Simulation summary

Task: estimate the HSE06+D3 result for oxygen (O) in P4<sub>2</sub>/mnm (at 4.5 GPa).
Answer: magnetic moment per atom 1.00 Bohr magnetons per atom

Task: estimate the vdW-DF-cx result for ZrTiNi2Si2 in P-4m2 (on the lattice of ZrTiPt2Si2) (remark: doubtful).
Answer: conduction-band effective mass 0.86 m_e

Task: estimate the MACE-MPA-0 (machine-learned potential) result for La<sub>4</sub>InGaN<sub>2</sub> in P-6m2.
Answer: average volume per atom 24.6 Å3/atom

Task: estimate the HSE06 result for PtPdGe<sub>2</sub> in Pmn2<sub>1</sub> (+0.75% biaxial strain in the (001) plane).
Answer: average volume per atom 16.2 Å3/atom

Task: estimate the LDA result for K2SrPbSi2O7 in P3 (on the lattice of K2SrPbGe2O7).
Answer: computed VBM–CBM gap 3.31 eV

Task: estimate the HSE06 result for FeWS2Se2 in No. 12 (on the lattice of SnWS2Se2).
Answer: magnetic moment per atom 0.62 Bohr magnetons per atom

Q: What does optB88-vdW give for Sc<sub>4</sub>SbTeSeS in P2/m?
A: The N(E) within ~0.2 eV of E<sub>F</sub> is 0.532 states/eV per atom.

Q: What does BLYP give for Ag<sub>3</sub>In in I4/mmm (-0.8% uniaxial strain along [001])?
A: The average volume per atom is 20.7 Å3/atom.
Experiment gives unstrained Ag3In (Pm-3m) a volume of 17.79 Å³/atom (diffraction).

Task: estimate the r2SCAN result for Cd5Cu in P4/mmm.
Answer: computed VBM–CBM gap 0.00 eV

Q: What does rVV10 give for tetragonal CHN (at 4 GPa) (remark: doubtful)?
A: The directional harmonic mean hole mass ⟨1/m<sub>h</sub>*⟩⁻¹ is 1.938 m_e.

Q: What does r2SCAN give for neptunium nitride (NpN) in P6<sub>3</sub>mc (remark: doubtful)?
A: The Hill-averaged shear modulus G<sub>H</sub> is 32.58 GPa, the polycrystalline Young's modulus (Hill) is 89.47 GPa, the Poisson's ratio (Voigt–Reuss–Hill average) is 0.373, the longitudinal sound velocity v<sub>l</sub> (polycrystalline) is 3.842 km/s, the polycrystalline transverse sound velocity is 1.728 km/s and the Debye temperature from elastic constants is 217.1 K.

Task: estimate the optB88-vdW+U result for Zn<sub>8</sub>SeTe<sub>7</sub> in Pmm2 (+3.6% shear strain between [100] and [001]).
Answer: onset of the high-absorption region (α ≥ 10/μm) 2.377 eV, reflectivity R(λ = 589 nm) 31.08 %, refractive index at 589 nm 3.496, imaginary refractive index (589 nm) 0.273 and refractive index at 193 nm 1.410

Q: What does r2SCAN give for MnSn<sub>2</sub>TaO<sub>8</sub> in Immm?
A: The average volume per atom is 11.7 Å3/atom.

Q: What does rev-vdW-DF2 give for In<sub>2</sub>IBr in C2/m?
A: The computed VBM–CBM gap is 0.00 eV.

Task: estimate the MACE-MPA-0 (machine-learned potential) result for wurtz-stannite Cu<sub>2</sub>FeSiSe<sub>4</sub> (remark: not the ground state).
Answer: heat of formation -0.25 eV/atom

Task: estimate the PBEsol result for In<sub>2</sub>Si<sub>5</sub> in R-3m.
Answer: heat of formation 0.32 eV/atom

Task: estimate the SCAN result for BaHfAs2 in P63/mmc (remark: doubtful: it includes the strain energy of another functional's geometry).
Answer: heat of formation -1.18 eV/atom

Task: estimate the HSE06 result for CaCoS2O8 in C2/m (+1% uniaxial strain along [100]).
Answer: average volume per atom 12.6 Å3/atom

Q: What does PBEsol give for Si2Ge in P63/mmc?
A: The N(E) within ~0.2 eV of E<sub>F</sub> is 0.455 states/eV per atom.

Q: What does r2SCAN give for Sr2Au3ZnGa4 in P-4m2?
A: The N(E) within ~0.2 eV of E<sub>F</sub> is 0.416 states/eV per atom.

Task: estimate the HSE06 result for Ca<sub>2</sub>BiI in R-3m.
Answer: computed VBM–CBM gap 1.68 eV

Task: estimate the PBEsol result for ZrMn<sub>2</sub>P<sub>2</sub> in I4/mmm.
Answer: average volume per atom 12.9 Å3/atom

Q: What does PBEsol give for Ta2WN3 in P3 (-4.5% biaxial strain in the (0001) plane, other dimensions held)?
A: The N(E) within ~0.4 eV of E<sub>F</sub> is 0.376 states/eV per atom, the energy difference ΔE with respect to the unstrained lattice is 121.0 meV/atom and the mean biaxial stress (tension positive) is -42.46 GPa.

Q: What does PBEsol give for Li<sub>3</sub>YBi<sub>2</sub> in P-3m1?
A: The N(E) within ~0.2 eV of E<sub>F</sub> is 0.090 states/eV per atom.